Computed values

According to HSE06, NaS2Sc (R-3m, rhombohedral) has a calculated energy gap of 2.74 eV. At the r2SCAN level, Ca8As5Br (I-4) shows a bulk modulus B0 of 44 GPa. According to r2SCAN, Fe2GeRh5 (Pbam, orthorhombic) has a bulk modulus B0 of 226 GPa. At the r2SCAN level, FeNb4P (I422, tetragonal) shows a bulk modulus B0 of 193 GPa. At the r2SCAN level, Th6Mn23-type Fe23Zr6 (Fm-3m, cubic) shows a largest site-resolved magnetic moment of 2.81 μB, a μ_0M_s of 1.45 T, a modulus of the electron spin polarization P(EF) of 33 % and a FM stabilisation energy against the most favourable competing order of 63 meV per magnetic atom. At the r2SCAN level, BiO7Ru2 (I212121, orthorhombic) shows a mean atomic volume of 13.2 Å³ per atom. According to r2SCAN, La2NiO6Sn (P21/c, monoclinic) has an orientationally averaged coefficient of linear thermal expansion αL at 300 K from fully quasiharmonic r²SCAN calculations of 8.0 ×10⁻⁶ K⁻¹ and a percentage of the positive CTE contribution offset by negative-Grüneisen modes at 300 K (r2SCAN) of 0.00 %. According to r2SCAN+rVV10, As2CaP (P-1, triclinic) has a shear modulus of 29 GPa and a Young's modulus of 73 GPa. According to HSE06, AgCuHgS4Sn (I-4, tetragonal) has a calculated min. direct gap of 0.75 eV and a calculated Eg (with SOC) of 0.73 eV. According to r2SCAN, CHf4N3 (P63/mmc, hexagonal) has a shear modulus of 174 GPa and a Young's modulus of 429 GPa. According to r2SCANh, GdKS2 (R-3m, rhombohedral) has an Eg (r2SCANh) of 3.32 eV and a difference between the direct and fundamental band gaps (r2SCANh) of 0.00 eV. In experiments on GdKS2 (R-3m), the optical gap is 3.76 eV (at room temperature, from photoluminescence excitation spectra, on an Eu-doped single crystal). At the r2SCAN level, trigonal Cr5S6 shows a bulk modulus B0 of 82 GPa. According to r2SCAN, olivine-type CaGeMgO4 has a magnetic moment of 0.00 μB per atom. According to r2SCANh, Ba2MnTe3 (Pnma, orthorhombic) has a calculated Eg (with SOC) of 2.08 eV, a mass per unit volume of 5.29 g/cm^3 and an E_hull (compound itself excluded from the hull) of -11 meV per atom. According to r2SCAN+U, VOF2 (Cc) has a formation energy from the elements of -2.85 eV/atom. At the r2SCAN level, double perovskite F6InNaRb2 shows a shear modulus of 25 GPa and a Young's modulus of 64 GPa. At the r2SCAN level, ScMn6GaGe5 (P-6m2) shows a shear modulus of 92 GPa and a Young's modulus of 224 GPa. According to r2SCAN+rVV10, Al2CTe (I-42d, tetragonal) has a mass per unit volume of 4.33 g/cm^3, an E_hull (compound itself excluded from the hull) of 89 meV per atom and an atomization energy per atom of 4.69 eV/atom. At the PBEsol level, Cr5Si (Cmmm, orthorhombic) shows a shear modulus of 145 GPa and a Young's modulus of 368 GPa. According to PBEsol, Nb5Pd4P4 (I4/m) has a shear modulus of 84 GPa and a Young's modulus of 224 GPa. According to r2SCAN+DMFT at 600 K, paramagnetic, CaNi2O4 (Cmcm, orthorhombic) has a maximum instantaneous local moment along a single axis (DMFT) of 1.38 μB, a maximum persistent local magnetic moment along one axis in the paramagnetic state (DMFT) of 0.85 μB and a paramagnetic bandgap Eg calculated with DMFT of 0.0 eV. At the the RPA on the bulk modulus (on r2SCAN's orbitals) level, Ge3STe2 (P-3m1, trigonal) shows a B0 (RPA) of 59 GPa. At the r2SCAN level, the GaMg2(10-10) surface (P-62c, hexagonal) shows a surface energy σ of 0.77 J/m^2. At the r2SCAN level, C3Nb2Zr (Immm, orthorhombic) shows a formation energy from the elements of -0.77 eV/atom. At the r2SCAN, harmonic level, chalcopyrite-type CuN2P (element: Cu) shows a 1D u_rms(Cu) at 298 K (r2SCAN) of 0.091 angstrom. At the r2SCAN level, the (112) surface of LaCu2GaGe (P4/nmm) shows an E_vac − EF of 3.75 eV. According to PBEsol, Nb6PdPt (Pm-3, cubic) has a bulk modulus B0 of 213 GPa. At the r2SCAN level, BeSe2Zn (I-42d, tetragonal) shows a magnetic moment of 0.00 μB per atom. According to r2SCAN, AuGaMg (P-62m, hexagonal) has a mean atomic volume of 17.7 Å³ per atom. In experiments on it, the volume is 17.62 Å³/atom (296 K, diffraction). At the r2SCAN+U level, monoclinic copper monoxide shows a largest site-resolved magnetic moment of 0.64 μB and a μ_0M_s of 0.00 T. In the lab, it shows an ordered moment of 0.65 μB (for Cu). According to derived from r2SCAN and from the RPA on formation and cohesion (on r2SCAN's orbitals), Bi6MoO12 (R-3, rhombohedral) has a shift in formation energy E_f on going from DFT to RPA of 0.026 eV/atom. According to diffusion Monte Carlo on cohesion (with LDA's fixed nodes), BaSiO3 (barium metasilicate) (P21/c, monoclinic) has a diffusion Monte Carlo cohesive energy of 6.25 eV/atom.